Calculations on GaScO3 (#155) with PBE yield a density of 4.885 g/cc, an average nearest-neighbor distance of 2.016 Å, a lattice constant a of 5.210 Å, a cell length c of 14.11 Å and an average nearest-neighbor distance at the 6-coordinate Sc site of 2.133 Å.
Calculations on cristobalite-like BPO4 with PBE yield a density of 2.656 g/cc, an average nearest-neighbor distance of 1.485 Å, a lattice constant a of 4.440 Å, a cell length c of 6.711 Å and an average nearest-neighbor distance at the 4-coordinate B site of 1.473 Å. Experimentally, it has a density of 2.81 g/cm³ and a = 4.34, c = 6.65 Å (tetragonal, ordered low-cristobalite superstructure, 293 K, powder X-ray diffraction with LaB6 standard).
With PBEsol, we obtain for ordered BaCl0.4Br1.6 (#85) a density of 4.577 g/cc, an average nearest-neighbor distance of 3.178 Å, a lattice constant a of 11.86 Å, a cell length c of 7.211 Å and an average nearest-neighbor distance at the 8-coordinate Ba site of 3.254 Å.
Calculations on Zn2CaAs2 (#164) with PBE yield a density of 4.966 g/cc, an average nearest-neighbor distance of 2.640 Å, a lattice constant a of 4.194 Å, a cell length c of 7.040 Å and an average nearest-neighbor distance at the 6-coordinate Ca site of 3.026 Å. Experimentally, it has a density of 5.06 g/cm³ (CaAl2Si2 type, X-ray density, X-ray diffraction) and a = 4.162, c = 7.01 Å (diffraction).
Calculations on MoTiCN (#156) with r2SCAN yield a density of 6.843 g/cc, an average nearest-neighbor distance of 2.143 Å, a lattice constant a of 2.961 Å, a cell length c of 5.427 Å and an average nearest-neighbor distance at the 6-coordinate Ti site of 2.158 Å.
Calculations on WTaS4 (#10) with PBE+D3(BJ) yield a density of 7.682 g/cc, an average nearest-neighbor distance of 2.433 Å, a lattice constant a of 5.632 Å, a lattice constant b of 3.259 Å, a cell length c of 5.806 Å and an interaxial angle β in the conventional cell of 90.26 °.
With PBEsol, we obtain for RuMn (#221) a density of 10.05 g/cc, an average nearest-neighbor distance of 2.558 Å, a lattice constant a of 2.954 Å and an average nearest-neighbor distance at the 8-coordinate Ru site of 2.558 Å.
Calculations on Mg2Hg2Se3Te (Pm) with PBEsol yield a density of 5.830 g/cc, an average nearest-neighbor distance of 2.635 Å, a lattice constant a of 7.038 Å, a lattice constant b of 4.369 Å, a cell length c of 7.543 Å and an interaxial angle β in the conventional cell of 90.00 °.
With PBE, we obtain for Al5NP4 (#160) a density of 2.423 g/cc, an average nearest-neighbor distance of 2.235 Å, a lattice constant a of 3.749 Å, a cell length c of 46.09 Å and a d_avg (Al site to first-shell neighbours) of 2.295 Å.
Calculations on Sb (#194) with r2SCAN (remark: doubtful) yield a density of 7.471 g/cc. In experiments on Sb (rhombohedral, R-3m), the density is 6.7 g/cm³ (293 K).
Calculations on Ta3Al (#166) with PBEsol yield a density of 13.78 g/cc, an average nearest-neighbor distance of 2.778 Å, a lattice constant a of 9.253 Å, a cell length c of 2.778 Å and an average nearest-neighbor distance at the 8-coordinate Ta site of 2.815 Å.
Calculations on hexagonal close-packed Ni with r2SCAN yield a density of 9.259 g/cc, an average nearest-neighbor distance of 2.442 Å, a lattice constant a of 2.442 Å, a cell length c of 4.076 Å and an average nearest-neighbor distance at the 12-coordinate Ni site of 2.460 Å. Measurements on it find a = 2.5, c = 4.09 Å (hexagonal, condensed from nickel vapour). Measurements on Ni (fcc, Fm-3m) find a density of 8.91 g/cm³ (298 K).